With DFT-r2SCAN, we obtain for BeSiO3 [Cc, monoclinic] a formation energy of -2.92 eV per atom.
With r2SCAN+rVV10, we obtain for B4SeS3 [R3m, rhombohedral] a density of 3.16 g/cm^3, an energy above the lowest-energy combination of other phases of 28 meV per atom and an energy of cohesion of 5.02 eV per atom.
Calculations on AsTeI [C2/m, monoclinic] with r2SCAN+rVV10 yield a cell volume per atom of 31.9 Å³ per atom.
With DFT-PBEsol, we obtain for inverse Heusler Ti2MnAl a density of 5.10 g/cm^3 and a density of states at the Fermi level of 0.34 per eV per atom.
With DFT-r2SCAN, we obtain for Li2AgLuCl6 [C2, monoclinic] a formation energy of -1.97 eV per atom.
When SrAu2Ge2 (I4/mmm) is measured, the volume is 21.05 Å³/atom (diffraction). Calculations on SrAu2Ge2 [P4/nmm, tetragonal] with DFT-r2SCAN yield a cell volume per atom of 21.5 Å³ per atom.
As measured, Cs2Cd3Te4 (Ibam) has a band gap of 2.45 eV (direct). With DFT-HSE06, we obtain for Cs2Cd3Te4 [Ibam, orthorhombic] a calculated energy gap of 2.45 eV.
Calculations on KNaO [P-1, triclinic] (start: r²SCAN) with GW (G0W0 from r2SCAN) yield a calculated energy gap of 3.72 eV.
With r2SCAN+rVV10, we obtain for zirconium titanate [Pnnm, orthorhombic] a magnetic moment of 0.00 μB/atom.
Calculations on strontium metavanadate [C2/m, monoclinic] with DFT-r2SCAN yield a bulk modulus B_0 of 40 GPa.
Calculations on CsMn2Zn2As3 [P4mm, tetragonal] with r2SCAN+rVV10 yield a calculated energy gap of 0.36 eV.
With r2SCAN+rVV10, we obtain for RbGeH3 [Pnma] a cell volume per atom of 17.9 Å³ per atom.
Calculations on CoPtBe2 [Fm-3m, cubic] with DFT-r2SCAN yield a calculated energy gap of 0.00 eV.
Calculations on KBa2Bi2O7 [I4mm, tetragonal] with DFT-r2SCAN yield a rigidity modulus of 50 GPa and a Young's modulus of 127 GPa.
Calculations on Mg2GeSiP4 [Pc, monoclinic] with DFT-HSE06 yield a calculated energy gap of 2.17 eV.
With DFT-HSE06, we obtain for thallium hexafluorogermanate [P-3m1, trigonal] a magnetic moment of 0.00 μB/atom.